| Compound | Space group | Case | Functional | Result | experiment |
|---|---|---|---|---|---|
| tetragonal Sr$_2$Cu$_4$GeP$_3$ | P$\bar{4}$m2, No. 115 | As dopant on a P site (4-fold site), 1 in 12 | DFT-r2SCAN | unit cell dimension a 4.145 angstrom; unit-cell edge length c 10.01 angstrom; average bond length at the dopant site (4 nearest neighbors) 2.546 angstrom; relative change in volume per atom 0.624 % | - |
| monoclinic PtBr$_2$I$_2$ | C2/m, No. 12 | Te dopant on a Br site, 1 in 10 | r2SCAN+D3(BJ) | unit cell dimension a 8.355 angstrom; cell length b 9.138 angstrom; unit-cell edge length c 3.961 angstrom; mean separation between the doped site and its nearest neighbour (NN) 2.641 angstrom; relative change in volume per atom 0.571 % | - |
| monoclinic ordered PbS$_{0.25}$Se$_{0.75}$ | P2$_1$/m, No. 11 | - | DFT-HSE06 | unit cell dimension a 8.651 angstrom; cell length b 4.324 angstrom; unit-cell edge length c 12.27 angstrom | - |
| orthorhombic Fe$_5$Co$_3$B$_8$ | Pmm2, No. 25 | Mn dopant on a Fe site (site 2 of 5), 10% Mn | DFT-PBEsol | unit cell dimension a 2.833 angstrom; cell length b 2.981 angstrom; unit-cell edge length c 14.56 angstrom; average bond length at the dopant site (7 nearest neighbors) 2.140 angstrom; relative change in volume per atom 0.392 % | - |
| hexagonal Ag$_5$In | P$\bar{6}$2m, No. 189 | - | DFT-r2SCAN | unit cell dimension a 5.075 angstrom; unit-cell edge length c 4.829 angstrom | - |
| rhombohedral Mg$_2$Sc$_3$MnS$_8$ | R$\bar{3}$m, No. 166 | Bi dopant on a Mg site, 1 in 4 | DFT-r2SCAN | unit cell dimension a 7.617 angstrom; unit-cell edge length c 18.29 angstrom; average bond length at the dopant site (4 nearest neighbors) 2.626 angstrom; relative change in volume per atom 3.640 % | - |
| stannite SnHgCu2Te4 | - | Re replacing Hg, sublattice concentration 1/4 | DFT-r2SCAN | unit cell dimension a 6.251 angstrom; unit-cell edge length c 12.30 angstrom; average bond length at the dopant site (4 nearest neighbors) 2.552 angstrom; relative change in volume per atom -0.850 % | - |
| trigonal Y$_3$Ag$_3$Si$_2$Ge | P31m, No. 157 | - | DFT-r2SCAN | unit cell dimension a 7.077 angstrom; unit-cell edge length c 4.203 angstrom | - |
| orthorhombic Ti$_5$VGa$_6$ | Immm, No. 71 | - | DFT-r2SCAN | unit cell dimension a 3.914 angstrom; cell length b 7.906 angstrom; unit-cell edge length c 11.73 angstrom | - |
| rhombohedral ordered CrTa$_{0.5}$Nb$_{0.5}$C$_2$ | R$\bar{3}$m, No. 166 | Hf dopant on a Nb site, 1 in 4 | DFT-PBEsol | unit cell dimension a 3.054 angstrom; unit-cell edge length c 28.84 angstrom; average bond length at the dopant site (6 nearest neighbors) 2.232 angstrom; relative change in volume per atom -0.321 % | - |
| hexagonal Nb$_3$Se$_4$ | P6$_3$/m, No. 176 | - | DFT-PBEsol | unit cell dimension a 9.993 angstrom; unit-cell edge length c 3.427 angstrom | a = 10.012, c = 3.471 Å (Nb3Te4 type) |
| tetragonal LaGa$_6$ | P4/nbm, No. 125 | Ge dopant on a Ga site (5-fold site), 1 in 24 | DFT-r2SCAN | unit cell dimension a 6.080 angstrom; unit-cell edge length c 7.666 angstrom; average bond length at the dopant site (5 nearest neighbors) 2.677 angstrom; relative change in volume per atom -0.472 % | - |
| K2MnCl6 | Fm-3m | - | DFT-r2SCAN | unit cell dimension a 9.674 angstrom | a = 9.645 Å (powder) |
| tetragonal Sr$_2$AuCu$_3$As$_4$ | P$\bar{4}$m2, No. 115 | Al dopant on an As site (site 1 of 3), 1 in 16 | DFT-r2SCAN | unit cell dimension a 4.350 angstrom; unit-cell edge length c 10.26 angstrom; average bond length at the dopant site (4 nearest neighbors) 2.524 angstrom; relative change in volume per atom -0.137 % | - |
| monoclinic ordered In$_{0.5}$Ga$_{0.25}$Al$_{0.25}$Sb | Pm, No. 6 | - | DFT-r2SCAN | unit cell dimension a 7.784 angstrom; cell length b 4.494 angstrom; unit-cell edge length c 14.91 angstrom | - |
| monoclinic AuO | P2$_1$/c, No. 14 | S dopant on an O site, 1 in 16 | DFT-HSE06 | unit cell dimension a 5.930 angstrom; cell length b 3.899 angstrom; unit-cell edge length c 5.642 angstrom; average bond length at the dopant site (3 nearest neighbors) 2.251 angstrom; relative change in volume per atom 2.262 % | - |